Q: What does r2SCAN meta-GGA give for a neutral Cd-on-Te antisite defect (next to 1 Cd and 3 Mg) in Mg₂Cd₃Se₃Te₂ (space group Cm, No. 8) (30 atoms per supercell) (remark: doubtful: the moment doesn't fit the electron count, so bands are partly filled on this k-mesh)?
A: The calculated largest energy gap near the Fermi level is 0.320 eV and the calculated energy of the lowest unoccupied state relative to the highest occupied state is 0.000 eV.

Q: What does HSE06 hybrid DFT give for a Pb atom occupying an Al lattice site in Ca₃Al₃Si₂NbO₁₄ (space group P321, No. 150) (substituted fraction x = 1/6)?
A: The calculated largest energy gap near the Fermi level is 2.212 eV, the calculated energy of the lowest unoccupied state relative to the highest occupied state is 1.173 eV, the total spin magnetic moment of the cell is 1 Bohr magnetons and the largest atomic spin magnetic moment is 0.198 Bohr magnetons.

Task: estimate the Hartree-Fock result for α-TeO2 (space group P41212).
Answer: calculated largest energy gap near the Fermi level 11.21 eV and calculated energy of the lowest unoccupied state relative to the highest occupied state 11.21 eV
In the lab, TeO2 (P41212) shows an optical gap of 3.69 eV (from a Tauc plot for an indirect gap, at room temperature, by diffuse reflectance, on a powder).

Q: What does DFT-LDA give for a Cs atom occupying a Rb lattice site in Rb₂PtH₆ (space group Fm3̄m, No. 225) (substituted fraction x = 1/16)?
A: The calculated largest energy gap near the Fermi level is 3.689 eV and the calculated energy of the lowest unoccupied state relative to the highest occupied state is 3.689 eV.

Task: estimate the DD-RSH-CAM result for ScAuOSe (space group P2₁, No. 4).
Answer: calculated largest energy gap near the Fermi level 2.529 eV and calculated energy of the lowest unoccupied state relative to the highest occupied state 2.529 eV

Q: What does DD-r²SCANH give for a N atom occupying an O lattice site (site 1 of 3) in Cs₂CO₃ (dicesium carbonate) (space group P2₁/c, No. 14) (substituted fraction x = 1/12) (remark: doubtful)?
A: The calculated largest energy gap near the Fermi level is 6.101 eV.

Q: What does mTASK give for a Te atom occupying a Se lattice site (3-fold site) in Na₂TaVSe₄ (space group P6̄m2, No. 187) (substituted fraction x = 1/16)?
A: The calculated largest energy gap near the Fermi level is 0.425 eV and the calculated energy of the lowest unoccupied state relative to the highest occupied state is 0.000 eV.

Task: estimate the HSE06 hybrid DFT result for a neutral O vacancy (site 3 of 3) in SrZnB2O5 (space group C2) (27-atom cell).
Answer: calculated largest energy gap near the Fermi level 4.632 eV and calculated energy of the lowest unoccupied state relative to the highest occupied state 4.632 eV

Task: estimate the HSE06 hybrid DFT result for a Te atom occupying a Sb lattice site (site 1 of 4) in Al₆NAsSb₄ (space group C2, No. 5) (12.5% Te doping).
Answer: calculated largest energy gap near the Fermi level 0.276 eV and calculated energy of the lowest unoccupied state relative to the highest occupied state 0.000 eV

Q: What does HSE06 hybrid DFT give for InGa₂AlAs₄ (space group Amm2, No. 38)?
A: The calculated largest energy gap near the Fermi level is 1.236 eV and the calculated energy of the lowest unoccupied state relative to the highest occupied state is 1.236 eV.

Q: What does HSE06 hybrid DFT give for the neutral O vacancy (next to 1 Hf and 1 Zr) in Hf₃ZrO₈ (space group I4̄2m, No. 121) (24 atoms per supercell)?
A: The calculated largest energy gap near the Fermi level is 3.240 eV and the calculated energy of the lowest unoccupied state relative to the highest occupied state is 2.098 eV.

Task: estimate the HSE06 hybrid DFT result for P substituting for O (site 2 of 2) in CaNi4O8 (space group R-3m) (3.12% P) (remark: doubtful).
Answer: calculated largest energy gap near the Fermi level 1.430 eV and calculated energy of the lowest unoccupied state relative to the highest occupied state 1.430 eV

Q: What does DD-r²SCANH give for a neutral Se-on-P antisite in AlPSe3 (space group C2/m) (30-atom cell) (remark: doubtful)?
A: The calculated largest energy gap near the Fermi level is 1.119 eV and the calculated energy of the lowest unoccupied state relative to the highest occupied state is 1.119 eV.

Q: What does r2SCAN meta-GGA give for the neutral Cr vacancy in NaLi₂CrO₄ (space group I4̄2m, No. 121) (32 atoms per supercell)?
A: The calculated largest energy gap near the Fermi level is 0.654 eV and the calculated energy of the lowest unoccupied state relative to the highest occupied state is 0.028 eV.

Q: What does B1WC give for GeSiO₄ (space group Cmmm, No. 65)?
A: The calculated largest energy gap near the Fermi level is 4.983 eV and the calculated energy of the lowest unoccupied state relative to the highest occupied state is 4.983 eV.

Task: estimate the HSE06 hybrid DFT result for In₂GaAlP₄ (space group Pm, No. 6).
Answer: calculated largest energy gap near the Fermi level 2.075 eV and calculated energy of the lowest unoccupied state relative to the highest occupied state 2.075 eV
In experiments on Al0.25Ga0.25In0.5P (alloy, F-43m), the band gap is 2.25 eV (disordered alloy, at direct-indirect crossover composition).

Task: estimate the HSE06 hybrid DFT result for a Li atom occupying a Hf lattice site in cubic trihafnium tetranitride (substituted fraction x = 1/12).
Answer: calculated largest energy gap near the Fermi level 2.070 eV and calculated energy of the lowest unoccupied state relative to the highest occupied state 0.000 eV
When undoped Hf3N4 (cubic (c-Hf3N4), I-43d) is measured, the band gap is 1.8 eV.

Q: What does PBE0 give for Ba₂CoSi₂O₇ (space group C2/c, No. 15)?
A: The calculated largest energy gap near the Fermi level is 5.289 eV, the calculated energy of the lowest unoccupied state relative to the highest occupied state is 5.289 eV and the largest atomic spin magnetic moment is 2.617 Bohr magnetons.

Task: estimate the DD-r²SCANH result for an In atom occupying a Mg lattice site in MgAuF₅ (space group P1̄, No. 2) (substituted fraction x = 1/4).
Answer: calculated largest energy gap near the Fermi level 5.322 eV, calculated energy of the lowest unoccupied state relative to the highest occupied state 5.322 eV, total spin magnetic moment of the cell 1 Bohr magnetons and largest atomic spin magnetic moment 0.681 Bohr magnetons

Task: estimate the DFT (PBEsol) result for a Sn atom occupying a Nb lattice site in CsNbCl₆ (caesium hexachloroniobate(V)) (space group R3̄m, No. 166) (substituted fraction x = 1/4).
Answer: calculated largest energy gap near the Fermi level 1.929 eV and calculated energy of the lowest unoccupied state relative to the highest occupied state 0.000 eV

Task: estimate the SOGGA11-X result for a Mo atom occupying a P lattice site in CuPN₂ (space group I4̄2d, No. 122) (6.25% Mo doping).
Answer: calculated largest energy gap near the Fermi level 3.836 eV, calculated energy of the lowest unoccupied state relative to the highest occupied state 3.836 eV and total spin magnetic moment of the cell 1 Bohr magnetons

Q: What does DD-RSH-CAM give for a Te atom occupying a Se lattice site in Na₂H₄NiSe₂O₁₀ (space group P1̄, No. 2) (substituted fraction x = 1/4)?
A: The calculated largest energy gap near the Fermi level is 7.457 eV, the calculated energy of the lowest unoccupied state relative to the highest occupied state is 7.457 eV, the total spin magnetic moment of the cell is 4 Bohr magnetons and the largest atomic spin magnetic moment is 1.871 Bohr magnetons.

Q: What does HSE06 hybrid DFT give for a neutral P vacancy in CaTiP2O8 (space group C2/m) (36-atom cell)?
A: The calculated largest energy gap near the Fermi level is 3.143 eV, the calculated energy of the lowest unoccupied state relative to the highest occupied state is 3.143 eV, the total spin magnetic moment of the cell is 1 Bohr magnetons and the largest atomic spin magnetic moment is 0.314 Bohr magnetons.

Q: What does r2SCAN meta-GGA give for a neutral Zn vacancy in Rb2CdZn2S4 (space group C2/m) (36-atom cell) (remark: doubtful: the moment doesn't fit the electron count, so bands are partly filled on this k-mesh)?
A: The calculated largest energy gap near the Fermi level is 2.683 eV and the calculated energy of the lowest unoccupied state relative to the highest occupied state is 0.000 eV.